BLYP run on HoIr2 in Fd-3m, cubic finished: length of lattice vector a = 7.672 angstrom; vs measured: a = 7.49 Å (C15 Cu2Mg type)
HSEsol run on Ba3Dy2P4S16 in Pbcn, orthorhombic finished: length of lattice vector a = 18.987 angstrom, b = 10.224 angstrom, c lattice constant = 12.540 angstrom; vs measured: a = 19.112, b = 10.265, c = 12.602 Å (293 K, diffraction, on the paper's own axes)
r2SCAN+D3 run on Cs2ZnGe3Te8 in P212121, orthorhombic finished: length of lattice vector a = 8.180 angstrom, b = 13.208 angstrom, c lattice constant = 18.873 angstrom; vs measured: a = 8.134, b = 13.114, c = 18.826 Å (293 K, diffraction, on the paper's own axes)
revPBE+D3 run on fluorite-type SrF2 finished: B0 = 62 GPa; vs measured: bulk modulus 71.4 GPa (at 298 K, by ultrasonic pulse superposition, on a single crystal)
r2SCAN+rVV10 run on NbI5 in P-1, triclinic finished: theoretical direct band gap = 0.98 eV
BLYP run on Cs2CdGe3S8 in P212121, orthorhombic (remark: it relaxed far from the starting structure) finished: average volume per atom = 35.6 Å3/atom; vs measured: volume 28.32 Å³/atom (293 K, diffraction)
vdW-DF2 run on c-Zr3N4 in I-43d finished: E_form = -1.53 eV per atom
RPBE run on SmScO3 in Pnma finished: high-frequency dielectric constant = 4.79
optB86b-vdW run on B2 RhAl in Pm-3m finished: length of lattice vector a = 2.987 angstrom; vs measured: a = 2.98 Å (CsCl type)
RPBE run on NaCl-type CsF finished: high-frequency dielectric constant = 2.15; vs measured: electronic permittivity 2.16
PBE0 run on sellaite (MgF2) finished: E_form = -3.70 eV per atom; vs measured: formation enthalpy -3.8 eV/atom
r2SCAN0 run on Y3Al5O12 garnet (remark: the highest polar mode's) finished: zone-center transverse-optic mode frequency ωTO = 811 1/cm